DFT results

r2SCAN and HSE06 gives O14RhSi2Sr8 (C2, no. 5) an ε∞ of 3.46, a n of 1.86, a linear birefringence of 0.028, an electronic zero-frequency reflectivity R(0) of 0.090, an electronic polarisability of 39.1 Å³ per formula unit and a highest longitudinal-optic (LO) polar mode frequency of 973 cm-1. HSE06 gives BiGaS5Sr2 (Cmc2_1, no. 36) an ε∞ of 6.10, a n of 2.47, a linear birefringence of 0.216, an electronic zero-frequency reflectivity R(0) of 0.179 and an electronic polarisability of 32.7 Å³ per formula unit. r2SCAN and r2SCAN+rVV10 predicts that AgBrOPb (P4/nmm, no. 129) (remark: has imaginary modes) has an ε∞ of 4.57, a n of 2.14, a linear birefringence of 0.045, an electronic zero-frequency reflectivity R(0) of 0.131, an electronic polarisability of 13.7 Å³ per formula unit and a highest longitudinal-optic (LO) polar mode frequency of 506 cm-1. HSE06 predicts that As2IrSi3 (P1, no. 1) has an ε∞ of 15.5, a n of 3.93, a linear birefringence of 0.225, an electronic zero-frequency reflectivity R(0) of 0.353 and an electronic polarisability of 21.5 Å³ per formula unit. r2SCAN and r2SCAN+rVV10 predicts that AlAs3Sr3 (Cmce, no. 64) has an ε∞ of 7.72, an ε0 − ε∞ of 7.83, a n of 2.78, a linear birefringence of 0.112, an electronic zero-frequency reflectivity R(0) of 0.222 and an electronic polarisability of 32.9 Å³ per formula unit. HSE06 gives F6FePd (R-3, no. 148) an ε∞ of 3.23, a n of 1.80, a linear birefringence of 0.065, an electronic zero-frequency reflectivity R(0) of 0.081 and an electronic polarisability of 10.3 Å³ per formula unit. HSE06 predicts that Al(OH)2Cl·2H2O (C2/c, no. 15) has an ε∞ of 2.26, a n of 1.50, a linear birefringence of 0.043, an electronic zero-frequency reflectivity R(0) of 0.041 and an electronic polarisability of 8.58 Å³ per formula unit. r2SCAN gives Bi2MgO4 (C2/m, no. 12) an ε∞ of 4.85, an ε0 − ε∞ of 22.7, a n of 2.20, a linear birefringence of 0.332, an electronic zero-frequency reflectivity R(0) of 0.141 and an electronic polarisability of 14.1 Å³ per formula unit. HSE06 predicts that Cu2O (P21/m) has an ε∞ of 7.83, a n of 2.80, a linear birefringence of 0.741, an electronic zero-frequency reflectivity R(0) of 0.224 and an electronic polarisability of 6.21 Å³ per formula unit. In experiments on Cu2O (cubic, Pn-3m), the electronic permittivity is 6.5. In experiments on Cu2O (cuprite, Pn-3m), the refractive index is 2.848 (single crystal, at 589 nm). r2SCAN+U and HSE06 gives Ca2MnO6Ti (P2_1/c, no. 14) an ε∞ of 5.74, an ε0 − ε∞ of 39.2, a n of 2.40, a linear birefringence of 0.014, an electronic zero-frequency reflectivity R(0) of 0.169 and an electronic polarisability of 15.7 Å³ per formula unit. HSE06 predicts that cubic Dy2O3 has an ε∞ of 3.59, a n of 1.90, a linear birefringence of 0.000, an electronic zero-frequency reflectivity R(0) of 0.096 and an electronic polarisability of 8.23 Å³ per formula unit. Measurements on it find a refractive index of 1.974 (C, at 589 nm). Measurements on Dy2O3 (Ia-3) find an electronic permittivity of 3.42 (optical region, evaporated thin film). r2SCAN and r2SCAN+rVV10 predicts that Cs2AgI3 (Pnma) has an ε∞ of 3.34, an ε0 − ε∞ of 2.07, a n of 1.83, a linear birefringence of 0.035, an electronic zero-frequency reflectivity R(0) of 0.086 and an electronic polarisability of 28.3 Å³ per formula unit. r2SCAN and r2SCAN+rVV10 gives In3S6Sb (P2_1/m, no. 11) (remark: has imaginary modes) an ε∞ of 8.41, a n of 2.90, a linear birefringence of 0.474, an electronic zero-frequency reflectivity R(0) of 0.237, an electronic polarisability of 39.0 Å³ per formula unit and a highest longitudinal-optic (LO) polar mode frequency of 360 cm-1. HSE06 predicts that AlGd3O6 (Cmc2_1, no. 36) has an ε∞ of 3.68, a n of 1.92, a linear birefringence of 0.018, an electronic zero-frequency reflectivity R(0) of 0.099 and an electronic polarisability of 15.4 Å³ per formula unit. r2SCAN+U and HSE06 predicts that tavorite FFeLiO4S (P-1, no. 2) has an ε∞ of 2.51, an ε0 − ε∞ of 4.27, a n of 1.58, a linear birefringence of 0.032, an electronic zero-frequency reflectivity R(0) of 0.051 and an electronic polarisability of 7.29 Å³ per formula unit. HSE06 gives huntite-type B4Ga3O12Y an ε∞ of 3.22, a n of 1.79, a linear birefringence of 0.080, an electronic zero-frequency reflectivity R(0) of 0.081 and an electronic polarisability of 19.4 Å³ per formula unit. r2SCAN predicts that Ag2AlS4Sb (P1, no. 1) has an ε∞ of 7.44, an ε0 − ε∞ of 7.55, a n of 2.73, a linear birefringence of 0.398, an electronic zero-frequency reflectivity R(0) of 0.215 and an electronic polarisability of 29.8 Å³ per formula unit. r2SCAN and r2SCAN+rVV10 gives BiCdISe2 (C2/m, no. 12) an ε∞ of 9.45, an ε0 − ε∞ of 25.5, a n of 3.07, a linear birefringence of 0.477, an electronic zero-frequency reflectivity R(0) of 0.259 and an electronic polarisability of 25.7 Å³ per formula unit. HSE06 gives BaCu2O4 (I4_1/a, no. 88) an ε∞ of 6.33, a n of 2.52, a linear birefringence of 0.563, an electronic zero-frequency reflectivity R(0) of 0.186 and an electronic polarisability of 14.2 Å³ per formula unit. HSE06 gives BSe (P-3m1, no. 164) an ε∞ of 6.50, a n of 2.55, a linear birefringence of 0.718, an electronic zero-frequency reflectivity R(0) of 0.191 and an electronic polarisability of 5.09 Å³ per formula unit. HSE06 gives K2PdSe2 (Immm, no. 71) an ε∞ of 5.66, a n of 2.38, a linear birefringence of 1.045, an electronic zero-frequency reflectivity R(0) of 0.167 and an electronic polarisability of 19.2 Å³ per formula unit. r2SCAN predicts that Ba8O24Ti7Zr (I4mm, no. 107) (remark: has imaginary modes) has an ε∞ of 5.36, a n of 2.32, a linear birefringence of 0.116, an electronic zero-frequency reflectivity R(0) of 0.157, an electronic polarisability of 74.6 Å³ per formula unit and a highest longitudinal-optic (LO) polar mode frequency of 801 cm-1. r2SCAN predicts that CdGe2O5 (P-1, no. 2) has an ε∞ of 3.88, an ε0 − ε∞ of 9.03, a n of 1.97, a linear birefringence of 0.060, an electronic zero-frequency reflectivity R(0) of 0.107 and an electronic polarisability of 10.5 Å³ per formula unit. HSE06 gives SrZnOTe (P63mc) an ε∞ of 5.22, a n of 2.28, a linear birefringence of 0.288, an electronic zero-frequency reflectivity R(0) of 0.153 and an electronic polarisability of 13.1 Å³ per formula unit. HSE06 predicts that Se (C2221) has an ε∞ of 7.07, a n of 2.66, a linear birefringence of 0.526, an electronic zero-frequency reflectivity R(0) of 0.206 and an electronic polarisability of 4.67 Å³ per formula unit. When Se (amorphous) is measured, the electronic permittivity is 5.95 (square of refractive index) and the refractive index is 2.45 (infrared, 1-5 um). When Se (trigonal, P3121) is measured, the size of the birefringence is 1.04. HSE06 gives HfS5Y2 (Pnma, no. 62) an ε∞ of 7.45, a n of 2.73, a linear birefringence of 0.038, an electronic zero-frequency reflectivity R(0) of 0.215 and an electronic polarisability of 26.4 Å³ per formula unit. HSE06 gives spinel Cr2HgS4 an ε∞ of 8.37, a n of 2.89, a linear birefringence of 0.000, an electronic zero-frequency reflectivity R(0) of 0.236 and an electronic polarisability of 23.1 Å³ per formula unit. Experimentally, it has an electronic permittivity of 7 (normal cubic spinel, ceramic, 300 K, far-infrared reflectivity fit). HSE06 predicts that Ga2P3O9F3 (P63/m) has an ε∞ of 2.37, a n of 1.54, a linear birefringence of 0.035, an electronic zero-frequency reflectivity R(0) of 0.045 and an electronic polarisability of 16.0 Å³ per formula unit. r2SCAN predicts that Ag6F2SSe (P1, no. 1) has an ε∞ of 7.47, an ε0 − ε∞ of 6.87, a n of 2.73, a linear birefringence of 0.266, an electronic zero-frequency reflectivity R(0) of 0.216 and an electronic polarisability of 30.5 Å³ per formula unit. r2SCAN and r2SCAN+rVV10 gives cubic Rb2S an ε∞ of 3.00, an ε0 − ε∞ of 2.64, a n of 1.73, a linear birefringence of 0.000, an electronic zero-frequency reflectivity R(0) of 0.072 and an electronic polarisability of 10.9 Å³ per formula unit. r2SCAN+U and HSE06 gives F6MoV (Fm-3m, no. 225) (remark: has imaginary modes) an ε∞ of 2.37, a n of 1.54, a linear birefringence of 0.000, an electronic zero-frequency reflectivity R(0) of 0.045, an electronic polarisability of 9.51 Å³ per formula unit and a highest longitudinal-optic (LO) polar mode frequency of 688 cm-1. r2SCAN and HSE06 predicts that O15Ru4Sr5 (P-3c1, no. 165) has an ε∞ of 6.32, an ε0 − ε∞ of 17.8, a n of 2.51, a linear birefringence of 0.152, an electronic zero-frequency reflectivity R(0) of 0.186 and an electronic polarisability of 45.9 Å³ per formula unit.